Compound; Space group; Case; Theory; Remark; Result; expt.
trigonal NbMoSiC3; P3m1, No. 156; P3m1-type order, 21% pairs of dissimilar atoms; PET-OMat-S (machine-learned potential); -; mean atomic volume 12.6 Å3/atom; -
CuNiV2O7; C2; -; PBE+U; -; mean atomic volume 14.0 Å3/atom; -
Pb2Sn2MgCdS6; C2; -; r2SCAN meta-GGA; doubtful; m_e* 0.33 m₀; -
MnFe3Ga4; P4/mmm; -; DFT (PBEsol); -; "unit cell dimension a 2.858 Å; c-axis length 11.59 Å; mass density 8.795 g/cm3; ⟨d_NN⟩ 2.469 Å"; -
orthorhombic Mo2Co3Al; Cmmm, No. 65; external pressure of 4 GPa; DFT (PBEsol); -; electronic density of states near the Fermi level (within about 0.2 eV) 0.789 states/eV per atom; -
Al5GaP5As; Pmm2; +2.25% shear strain between [001] and [010]; DFT (PBEsol); -; computed electronic band gap 1.22 eV; -
trigonal InSiO3; P-31m, No. 162; lattice fixed to that of InGeO3; SevenNet-l3i5 (machine-learned potential); -; "Voigt–Reuss–Hill shear modulus 43.02 GPa; Young's modulus (Voigt–Reuss–Hill average) 109.0 GPa; elastic stiffness c11 157.8 GPa; elastic stiffness c12 62.20 GPa; elastic stiffness c13 31.31 GPa; elastic stiffness c33 141.9 GPa"; -
tetragonal V5CuCo4; P4/mmm, No. 123; -; AM05; -; computed electronic band gap 0.00 eV; -
monoclinic C10H8I2N2Pt; C2/c, No. 15; external pressure of 1 GPa; rVV10; -; mean atomic volume 12.1 Å3/atom; C10H8I2N2Pt (C2/c) at ambient pressure: volume 13.24 Å³/atom (295 K, diffraction)
AlB2-type VB2; -; under biaxial strain of -2.4% in the (0001) plane; r2SCAN meta-GGA; -; lowest optical-branch frequency at the BZ center (negative for an imaginary mode) 500.5 1/cm; -
monoclinic KLi3H4Se4; P2, No. 3; -; r2SCAN meta-GGA; -; ΔE_f -0.72 eV/atom; -
Hg3Cd2Te5; R-3m; -; MVS; doubtful; electronic density of states near the Fermi level (within about 0.2 eV) 0.383 states/eV per atom; -
trigonal Hf2Zr2NbS10; P3m1, No. 156; under biaxial strain of +1% in the (0001) plane; MGGAC; -; electronic density of states near the Fermi level (within about 0.4 eV) 0.183 states/eV per atom; -
tetragonal NpOSe; P4/nmm, No. 129; under uniaxial strain of +2.4% in the [100] direction, other dimensions fixed; r2SCAN meta-GGA; doubtful: the cells may be in different spin or electronic states, so their differences needn't come from the stated change; total magnetic moment per atom 1.00 μB per atom; -
Mn3Si; Fm-3m; +0.5% uniaxial strain along [111]; DFT (PBEsol); doubtful; "μ_orb of the most magnetic element 0.011 μ_B; E(ε) − E(0) 0.253 meV per atom; stress along the uniaxial loading direction (positive for tension) 1.768 GPa"; -
Na3Cu3P2Se2S6; P1; -; DFT (PBEsol); -; m_e* 0.27 m₀; -